[revTPSS] CdI2-type platinum dioxide, sheet, thickness of 2 layers: electron affinity = 5.33 eV
[DFT-PBEsol] hexagonal Bi2 C1 Ca3 Ti1 (space group #187), Ge_Bi defect, 1 out of 8 (remark: doubtful: it includes the strain energy of another functional's geometry): ΔE_sub = 0.40 eV
[rev-vdW-DF2] trigonal Mo1 S1 Se3 W1 (space group #156), neutral Mo_Se defect (site 3 of 6), calculated in a cell of 36 atoms (remark: doubtful: the moment doesn't fit the electron count, so bands are partly filled on this k-mesh): total spin magnetic moment of the cell = 1.841 Bohr magnetons, maximum local spin moment = 1.366 Bohr magnetons
[EAM (force field)] rhombohedral Ni-Al compound Ni2Al5 (space group #166), (11-20) surface plane, 4.2 Å thick film: E_surf = 1.43 J m-2
[DFT-PBEsol] tetragonal thorium ruthenium germanide (ThRu2Ge2) (space group #139): DOS within ~0.4 eV of EF = 0.487 states/eV per atom
[DFT-PBEsol] orthorhombic Ge1 Si3 W2 (space group #65), (010) surface plane, 4.0 Å thick film: E_surf = 2.37 J m-2
[PBE0@PBE] monoclinic lead tin bromide (PbSnBr4) (space group #12), sheet, thickness of 2 layers: electron affinity = 3.66 eV
[DFT-r2SCAN] As1 Nb1 P1, (100) film, thickness ≈ 8 Å, indices referred to the ordered cell, Si substituted for the outermost As: WF = 3.94 eV
[DFT-PBE] trigonal tin platinum telluride (Sn3PtTe8) (space group #164), (10-10) surface plane, 11.1 Å thick film: E_surf = 0.29 J m-2
[rVV10] triclinic Bi2 Mn1 Se2 Te2 (space group #1), neutral Te_i defect, calculated in a cell of 28 atoms: maximum displacement of a host atom from its unrelaxed position = 3.413 Å
[PBE+D3] GeSe2 (space group Ibam): average volume per atom = 28.8 Å³ per atom
[DFT-PBEsol] chalcopyrite zinc tin arsenide, (110) surface plane, 8.3 Å thick film: ionization potential = 4.87 eV
[DFT-PBEsol] orthorhombic As3 In5 P2 (space group #44): theoretical band gap = 0.00 eV; vs measured: As3 In5 P2 (alloy, F-43m): band gap = 0.79 eV (film, 77 K, photoluminescence)
[PET-MAD-S 1.6 (machine-learned potential)] tetragonal gallium scandium phosphide (GaScP2) (space group #115): average volume per atom = 23.1 Å³ per atom
[rev-vdW-DF2] alpha-germanium selenide (space group #62), sheet, thickness of 3 layers (remark: doubtful): cleaving energy = 0.47 J m-2
[DFT-PBE] CuPt-ordered In2AsSb (space group R3m): theoretical band gap = 0.00 eV; vs measured: InAs0.50Sb0.50 (alloy, zinc blende, F-43m): band gap = 0.11 eV (film, 5 K, magneto-infrared transmission)
[DFT-r2SCAN] monoclinic Br1 Cl2 Li3 (space group #12), Te_Br defect, 1 out of 5: a-axis lattice constant = 6.454 Å, lattice constant b = 11.30 Å, lattice constant c = 3.647 Å, ⟨d⟩ from the doped site to its 6 NNs = 2.820 Å, change in average atomic volume = 3.163 %
[PBE+D3(BJ)] tetragonal indium aluminum phosphide (In4AlP5) (space group #82): theoretical band gap = 0.89 eV; vs measured: Al0.2In0.8P (P63mc): band gap = 1.8 eV (nanostructure, 300 K, broad cathodoluminescence peak assigned to the shell)
[DFT-PBEsol] orthorhombic scandium(III) sulfide (Sc2S3) (space group #70): theoretical widest band gap in the vicinity of the Fermi level = 0.809 eV, theoretical HOMO-LUMO energy gap ΔEHL = 0.809 eV; vs measured: band gap = 2.8 eV
[DFT-PBE] tetragonal B1 Ga1 P2 (space group #115), (100) surface plane, 12.3 Å thick film: E_surf = 0.82 J m-2
[RPBE] γ''-iron mononitride, (110) surface plane, 10.3 Å thick film (remark: doubtful): WF = 4.94 eV
[DFT-PBEsol] orthorhombic C1 N2 V1 W2 (space group #38), (010) surface plane, 4.3 Å thick film: DOS within ~0.2 eV of EF = 0.748 states/eV per atom
[DFT-PBEsol] tetragonal zirconium vanadium carbide (ZrVC2) (space group #123), (110) surface plane, 8.9 Å thick film: E_surf = 1.21 J m-2
[DFT (LDA)] B2 PdCu (space group #221), (110) surface plane, 10.5 Å thick film: WF = 5.44 eV